DFT results

HSE06 predicts that NaCuHgSnSe4 (I-4) (-2.4% biaxial strain in the (110) plane) has a calculated min. direct gap of 0.976 eV, a strain-induced change in total energy of 7.872 meV per atom and an average of the two in-plane principal stresses (tension taken as positive) of -1.837 GPa.
DSH+SOC predicts that InGa6P7 (R3m, #160) (ε_biax = +2% in the (0001) plane) has a calculated min. direct gap of 1.887 eV.
ωB97X predicts that Cs2La2ZnCdS6 (Amm2) has a calculated min. direct gap of 8.502 eV.
LDA predicts that vacancy-ordered double perovskite Rb2SnBr6 (Fm-3m) has a calculated min. direct gap of 1.061 eV.
HISS+SOC predicts that ordered CdSn0.5Si0.5P2 (I-4, #82) (ε_biax = -1.2% in the (110) plane) has a calculated min. direct gap of 2.364 eV.
HSE06 gives ordered Rb0.5K0.5CaAs (P4mm, #99) (in the RbKCa2P2 lattice) a calculated min. direct gap of 2.486 eV.
HSE12s gives scheelite lutetium niobate (I41/a, #88) a calculated min. direct gap of 5.729 eV.
r2SCANh predicts that ordered Mg0.2Zn0.8Se (R3m, #160) has a calculated min. direct gap of 2.595 eV.
BLYP gives Mg6CdZnS8 (P4/mmm) a calculated min. direct gap of 0.746 eV.
HSE06@PBE gives B2NP (P-4m2, #115) (ε_biax = +2.4% in the (001) plane) a calculated min. direct gap of 1.305 eV.
PBEsol gives CsRbPb2I6 (Pmn21) a calculated min. direct gap of 2.394 eV.
HSE06@PBE predicts that cubic strontium chloride (ε_biax = -3% in the (001) plane) has a calculated min. direct gap of 6.667 eV. When unstrained SrCl2 (Fm-3m) is measured, the band gap is 7.5 eV (Cl K and L2).
PBEsol gives Hg2Zn4TeSSe4 (C2) (+2.4% shear strain between [100] and [010]) a calculated min. direct gap of 0.298 eV.
HSE06 predicts that K2MgSiS4 (I-42m, #121) has a calculated min. direct gap of 4.896 eV and a harmonic average of the effective mass of holes over crystal directions of 1.340 m_e.
LC-ωPBE gives ordered Zn0.2Hg0.8S0.8Te0.2 (I-4, #82) a calculated min. direct gap of 5.354 eV.
evGW0@PBEsol gives YAuTe2 (R-3m, #166) a calculated min. direct gap of 2.275 eV.